Calculated properties

According to r²SCAN, ZnSn₂Cd₂Se₅ (#160) (under 4.5 GPa pressure) has a lattice constant a of 3.973 Å, a lattice constant c of 49.01 Å, a density of 6.860 g/cm³, a mean distance to the nearest neighbour of 2.789 Å, a shortest distance from Se to its first shell of neighbours of 2.664 Å and a longest distance from Se to its first shell of neighbours of 2.914 Å.
According to PBEsol, LiPtSn (F-43m) has a density of states within about 0.2 eV of the Fermi level of 0.458 states/eV per atom, a mean Fermi velocity of 8.508 10⁵ m/s, a shear modulus (Hill average) of 15.43 GPa, a Young's modulus (Hill average) of 43.77 GPa, an elastic constant C11 of 109.4 GPa and an elastic constant C12 of 78.72 GPa.
According to TM, SnPbSTe (#160) (remark: doubtful: it includes the strain energy of another functional's geometry) has an energy of formation of -0.42 eV per atom.
According to r²SCAN+D3(BJ)-ATM, C5H4F2OS2 (C2/c) (remark: doubtful) has a hole mass (harmonic mean over directions) of 3.903 m_e.
At the optB88-vdW level, Ni₉Fe₂Cr (#123) shows a density of states within about 0.4 eV of the Fermi level of 1.018 states/eV per atom, a spin polarisation near the Fermi level of -11.08 % and a largest spin moment on one atom of 2.826 μB.
At the r²SCAN level, MnCr₂NbO₈ (#8) shows a net moment of 0.67 μB per atom.
According to PET-OMAD-S (machine-learned potential), PbRuLa₃ (#221) has a bulk modulus of 51 GPa.
According to r²SCAN, BiAgSrBa (#216) has a volume of 34.9 Å³ per atom.
At the r²SCAN level, SrMnO₃ (strontium manganese trioxide) (#167) (moments aligned ferromagnetically) shows a net moment of 0.60 μB per atom.
According to PET-OMat-S (machine-learned potential), CuPt (#5) (-3.6% equibiaxial strain in (100), other strain components zero) has an energy relative to the unstrained cell of 56.25 meV/atom and a mean in-plane stress, positive in tension of -20.07 GPa.
According to PBEsol, CoSr₂B₂O₆ (#12) (-1.5% (001) biaxial strain) has a lattice constant a of 8.810 Å, a lattice constant b of 5.056 Å, a lattice constant c of 6.136 Å, a density of 4.823 g/cm³, a mean distance to the nearest neighbour of 1.652 Å and a shortest distance from B to its first shell of neighbours of 1.376 Å.
At the MN15-L level, Bi₄AgNi (#123) (constrained to the NiAgIn₄ lattice) shows a density of states within about 0.2 eV of the Fermi level of 0.296 states/eV per atom.
According to GFN1-xTB (tight binding), GaB₃N₃As (#156) (remark: without LO-TO splitting) has a top optical phonon of 992 cm⁻¹.
At the PBEsol level, Be₂AsN₃ (#36) shows a mean electron mass of 0.54 electron masses.
At the r²SCAN level, Ga₂Au₂TiMg₂ (#166) shows a volume of 17.9 Å³ per atom.
According to PBEsol, cubic TiSnO₃ (relaxed from Pm-3m) (remark: doubtful) has a mean electronic relative permittivity of 9.558 and a long-wavelength refractive index (mean over directions) of 3.092.
According to HSE06+D3, Hf2TiSe6 (C2/m) (+1% uniaxial strain along [010], other dimensions held) has a calculated band gap of 0.70 eV.
According to r²SCAN, β-Y₂NCl₃ (+2.4% uniaxial strain parallel to [010]) has a lattice constant a of 15.60 Å, a lattice constant b of 3.917 Å, a lattice constant c of 10.46 Å, a density of 3.576 g/cm³, a mean distance to the nearest neighbour of 2.510 Å and a shortest distance from N to its first shell of neighbours of 2.233 Å.
At the HSE12s level, MgZn2HgS4 (I-4) shows a calculated band gap of 2.72 eV.
At the SOGGA level, CsUO3Br (P21/m) shows a mean electronic relative permittivity of 3.715 and a long-wavelength refractive index (mean over directions) of 1.927.
According to MACE-MPA-0 (machine-learned potential), V2TaMn3 (P4/mmm) has an elastic constant C44 of 64.55 GPa, a Poisson's ratio (Hill average) of 0.345, a longitudinal speed of sound in a polycrystal of 6.122 km/s, a transverse speed of sound in a polycrystal of 2.977 km/s and an elastic Debye temperature of 425.2 K.
At the OFR2 level, Cu₃Ni (#25) shows a density of states within about 0.2 eV of the Fermi level of 0.577 states/eV per atom and a mean Fermi velocity of 4.431 10⁵ m/s.
At the r²SCAN level, UPd2Al3 (P6/mmm) (remark: not the ground state) shows a calculated band gap of 0.00 eV. Measurements on it find a band gap of 0 eV (a metal, no gap).
According to RPA@r²SCAN, GaCoB₂O₆ (#148) (moments aligned ferromagnetically) (remark: doubtful: it includes the strain energy of another functional's geometry) has an energy of formation of -2.09 eV per atom.